Calculated properties

| crystal | symmetry | system | lab value | theory | remark | ω_max(Γ) [cm⁻¹] |
|---|---|---|---|---|---|---|
| K₂TaNbO₆ | Pm | -0.75% biaxial strain in the (001) plane | - | PET-MAD-S 1.6 (machine-learned potential) | without LO-TO splitting | 783 |
| GaAlSb₂ | Pmc2₁ | +5.4% shear strain between [100] and [010] | - | MACE-MPA-0 (machine-learned potential) | without LO-TO splitting | 287 |
| InGaPSb | P222₁ | - | - | GGA-PBE | without LO-TO splitting | 283 |
| Ga₃AsP₂O₁₂ | C2 | +1.6% biaxial strain in the (100) plane | - | r²SCAN | without LO-TO splitting | 1184 |
| ZrCd₂ | I4/mmm | - | - | PET-OMAD-S (machine-learned potential) | without LO-TO splitting | 165 |
| Ba2NI | R-3m | - | - | GGA-PBEsol | without LO-TO splitting | 332 |
| PbF₂ | P4₁2₁2 | on the lattice of SnF2 | unstrained PbF2 (Fm-3m): highest zone-centre phonon = 257 cm⁻¹ (300 K, Raman scattering) | GGA-PBEsol | without LO-TO splitting | 364 |
| NbTiS4 | P-6m2 | - | - | r2SCAN+rVV10 | without LO-TO splitting | 399 |